Compound & Symmetry & Theory & Average volume per atom [Å3/atom] & measured \\
\hline
Zn2SiO5 & Imm2 & r²SCAN & 14 & - \\
chalcopyrite CuAlS2 & - & HSEsol & 18 & volume = 18.38 Å³/atom (diffraction) \\
CdInSbTe & No. 31 & r²SCAN & 35 & - \\
Sr2Sc2Sn2O & No. 139 & HSE & 25 & - \\
CaZnO2 & No. 26 & HSE & 14 & - \\
BaInSn & No. 156 & r²SCAN & 36 & - \\
CaAl2S4 & No. 70 & r²SCANh & 22 & - \\
SrB6 & No. 221 & r²SCAN & 10 & - \\
Ag3Cu3P2S8 & No. 1 & r²SCANh & 19 & - \\
Ti3Pd4 & No. 139 & r²SCAN & 16 & - \\
MnP-type PtGe & No. 62 & r²SCAN & 16 & volume = 16.08 Å³/atom (diffraction) \\
SrBi4Ti4O15 & No. 63 & HSE & 12 & - \\